DFT results

crystal; symmetry; system; theory; remark; result; experiment
Au2MgMnN2Ni4; I4/mmm, No. 139; -3% biaxial strain in the (100) plane, other dimensions held; HSE03; "not the ground state; doubtful"; "energy relative to the unstrained cell 27.16 meV/atom; mean in-plane stress, positive in tension -13.01 GPa"; -
CdMgS2; R3m, No. 160; -0.5% uniaxial strain along [0001]; DFT-HSE06; -; calculated smallest direct gap 2.983 eV; -
As2GeSn; I-42d, No. 122; -; PET-OMAD-S (machine-learned potential); "doubtful: it relaxed to a cell whose proportions differ from the given one's by over 8%; without LO-TO splitting"; highest zone-center phonon 245 cm⁻¹; -
Cs2LiNaSe4Zn2; C222, No. 21; -; DFT-PBEsol; -; bulk modulus 26 GPa; -
AsBSi2; I-42d, No. 122; -; MACE-MPA-0 (machine-learned potential); -; bulk modulus 79 GPa; -
As3Ga4P; P-4m2, No. 115; -; DFT-PBEsol; -; "elastic constant C33 115.2 GPa; elastic constant C44 57.58 GPa; Poisson's ratio (Hill average) 0.243; Vickers hardness (empirical estimate) 6.877 GPa; longitudinal speed of sound in a polycrystal 5.154 km/s; transverse speed of sound in a polycrystal 3.005 km/s"; -
pyrite-type MgO2; -; -; MACE-MPA-0+D3(BJ) (machine-learned potential); -; volume 9.6 Å³ per atom; -
AsBi3Ga3In; Amm2, No. 38; +1% biaxial strain in the (001) plane; DFT-PBEsol; -; volume 31.0 Å³ per atom; -
α-GeSe; -; -1.5% biaxial strain in the (001) plane, other dimensions held; r²SCAN+rVV10; without LO-TO splitting; highest zone-center phonon 238 cm⁻¹; unstrained GeSe (gamma, hexagonal layered, P63mc): highest zone-centre phonon 269 cm⁻¹ (Raman spectroscopy)
GaAl3AsP2Sb; Cm; -; optPBE-vdW; -; volume 23.9 Å³ per atom; -
Ba2PbZn; Fm-3m, No. 225; -; HSE12+SOC; -; lowest optical phonon at the zone centre (negative if imaginary) 54.69 cm⁻¹; -
CdMg2Se4Zn; Cm, No. 8; -1.6% biaxial strain in the (001) plane; DFT-PBEsol; without LO-TO splitting; highest zone-center phonon 304 cm⁻¹; -
Ge2In; C2/m, No. 12; -; DFT-PBEsol; -; calculated band gap 0.00 eV; -
AsBeLi; P63mc, No. 186; -; PET-MAD-S 1.6 (machine-learned potential); -; bulk modulus 68 GPa; -
Mg3OSn; Pm-3m, No. 221; -; DFT-HSE06; -; volume 16.4 Å³ per atom; -
BiRhF6; R-3; -; SevenNet-0 (machine-learned potential); without LO-TO splitting; highest zone-center phonon 502 cm⁻¹; -
AsGaMo; P4/nmm, No. 129; -; DFT-r2SCAN; -; formation energy -0.27 eV per atom; -
B2 CsI; -; -; DFT-PBEsol; -; "shear modulus (Hill average) 7.89 GPa; Young's modulus (Hill average) 19.62 GPa; elastic constant C11 24.81 GPa; elastic constant C12 6.70 GPa; elastic constant C44 7.20 GPa"; shear modulus 7.3 GPa (CsCl type), Young's modulus 18 GPa (cubic, polycrystal, 293 K), C11 24.62 GPa (CsCl type, single crystal, 286 K), C12 6.61 GPa (CsCl type, single crystal, 298 K), C44 6.2 GPa (single crystal, 293 K, ultrasonic)
C3Lu2N6; C2/m, No. 12; -; optB88-vdW; -; electron effective mass 0.76 electron masses; -
Al3Pt; P-3m1, No. 164; on the lattice of CuAl3; DFT-PBEsol; -; "resistivity times mean free path, ρλ (in the basal plane) 9.609 10⁻¹⁶ Ω m²; resistivity times mean free path, ρλ (along c) 6.679 10⁻¹⁶ Ω m²"; -
Cl2O2Sr2Zn; I4/mmm, No. 139; -; BLYP; -; formation energy -2.48 eV per atom; -
SrPbSO6; P312; -; HISS+SOC; -; volume 13.1 Å³ per atom; -
GeHf4InN2; P-6m2, No. 187; on the lattice of Hf4InSnN2; DFT-r2SCAN; -; phonon-limited resistivity at 300 K 36.4 μΩ cm; -
L12 CrNi3; -; -; DFT-PBEsol; -; magnetic moment 0.54 μB per atom; -